DFT results

* Y6CoBi2 (space group P-62m): r2SCAN formation energy -0.5 eV per atom
* alpha-gallium(III) oxide (space group R-3c, #167): r2SCAN+rVV10 net magnetic moment 0.0 μB per atom
* scheelite-type CaMoO4 (space group I41/a), no spin: r2SCAN calculated least direct gap 3.81 eV [measured: CaMoO4 (I41/a): band gap = 4.76 eV (single crystal, optical absorption edge)]
* AgHgSbSe2 (space group P21/m, #11), (010) face: r2SCAN+rVV10 ionization potential 5.2 eV
* Nb3Se4 (space group P63/m), wavelength: 633, thickness: 10: r2SCAN, for the best-conducting or the mean polarisation (remark: above a zero of ε1 at 0.79 eV that is too damped to count) energy of the lowest plasmon for the best-conducting or the mean polarisation 21.24 eV
* CuAlSnSe4 (space group I-4, #82): HSE06 net magnetic moment 0.0 μB per atom
* ordered chalcopyrite zinc tin phosphide: AMSET without the carriers' screening of phonons (r2SCAN's bands fitted to HSE06's, with spin-orbit coupling) share of polar phonons in the pure crystal's scattering of holes at 900 K 83 %, ratio of the best axis's peak power factor with holes at 900 K by AMSET to the worst axis's at that doping 1.0, peak power factor with holes at 900 K by AMSET along the best axis 67.7 μW/(cm K²), conductivity with 10¹⁹ holes per cm³ at 900 K by AMSET 66 S/cm, mobility with 10¹⁹ holes per cm³ at 900 K by AMSET 41 cm²/(V s)
* Sc6Pd5 (space group Immm, #71): r2SCAN+DMFT at 600 K with a fixed double counting, paramagnetic, with an assumed rate for phonons (remark: with mostly assumed scattering) resistivity at 600 K by DMFT 48 μΩ cm, Seebeck coefficient at 600 K by DMFT 11.6 μV/K
* BaLaFeO4 (space group I4mm, #107): HSE06 birefringence at 193 nm on HSE06's bands 0.308, refractive index at 193 nm on HSE06's bands 2.12
* Sc3GaS (space group Cmcm): r2SCAN density 3.91 g/cm³, energy above competing phases 16 meV/atom, cohesive energy 4.73 eV/atom, states at Fermi level 0.68 per eV per atom
* Cs2OsO5 (space group Fmm2, #42), (101) face: r2SCAN surface energy 0.1 J/m²
* Pt5Se4 (space group I4/m, #87): r2SCAN, from the Fermi surface mean plasma frequency 3.36 eV
* AlGeSe (space group R-3m, #166), (0001) face: r2SCAN surface energy 0.0 J/m²
* NaSi2N3 (space group Cmc21, #36): r2SCAN density 3.18 g/cm³, energy above competing phases -132 meV/atom, cohesive energy 5.35 eV/atom
* Cs3Cu3P2 (space group R-3m, #166): r2SCAN volume 29 Å³ per atom
* Ca3Cu2O5 (space group Immm): r2SCAN+U (remark: without scattering by spins) lattice thermal conductivity along a at 300 K by the Boltzmann equation in r2SCAN+U 7.49 W/(m K), lattice thermal conductivity along b at 300 K by the Boltzmann equation in r2SCAN+U 8.74 W/(m K), lattice thermal conductivity along c at 300 K by the Boltzmann equation in r2SCAN+U 6.03 W/(m K), lattice thermal conductivity in its best direction at 300 K by the Boltzmann equation in r2SCAN+U 8.74 W/(m K), mean lattice thermal conductivity with one isotope of each element at 300 K by the Boltzmann equation in r2SCAN+U 7.49 W/(m K)
* BiNbO4 (space group Pnna): strained cells' levels (r2SCAN, without spin-orbit coupling) holes' deformation potential 0.8 eV
* Ag2CdSiTe4 (space group I-4), carriers: holes, per-atom: 0.05: r2SCAN superconducting temperature with 0.05 holes per atom in r2SCAN 0.1 K, superconducting temperature by anisotropic theory with 0.05 holes per atom in r2SCAN 0.1 K, electron-phonon coupling λ with 0.05 holes per atom in r2SCAN 0.351, logarithmic mean energy of the phonons that couple with 0.05 holes per atom in r2SCAN 7.7 meV
* Zn2Si2SbAs3 (space group C2, #5): perturbation theory (r2SCAN) electronic permittivity, as AMSET was given it 12.1
* titanium diarsenide (space group Pnnm, #58): r2SCAN volume 17 Å³ per atom
* Li3YMg4 (space group P4/mmm, #123), (104) face: r2SCAN work function 3.6 eV
* CaCu2O4 (space group I41/a, #88), temperature: 300, mass of: Ca, mass: 300.0: Boltzmann equation in r2SCAN, with Ca's mass set to 300 mean lattice thermal conductivity at 300 K by the Boltzmann equation in r2SCAN, with one element's mass changed 10.44 W/(m K), lattice thermal conductivity in its best direction at 300 K by the Boltzmann equation in r2SCAN, with one element's mass changed 12.01 W/(m K), lattice thermal conductivity in its worst direction at 300 K by the Boltzmann equation in r2SCAN, with one element's mass changed 9.65 W/(m K), ratio of the best direction's lattice thermal conductivity to the worst's at 300 K by the Boltzmann equation in r2SCAN, with one element's mass changed 1.24, mean lattice thermal conductivity with one isotope of each element at 300 K by the Boltzmann equation in r2SCAN, with one element's mass changed 10.70 W/(m K), mean width of the phonons, as a share of their frequency, at 300 K by the Boltzmann equation in r2SCAN, with one element's mass changed 1.16 %
* Ho4PdZn3 (space group P4/mmm, #123): r2SCAN density 9.27 g/cm³, energy above competing phases 0 meV/atom, states at Fermi level 0.70 per eV per atom
* LaNi5H7 (space group P63mc, #186): r2SCAN density 6.88 g/cm³, energy above competing phases 80 meV/atom, cohesive energy 3.59 eV/atom, states at Fermi level 0.31 per eV per atom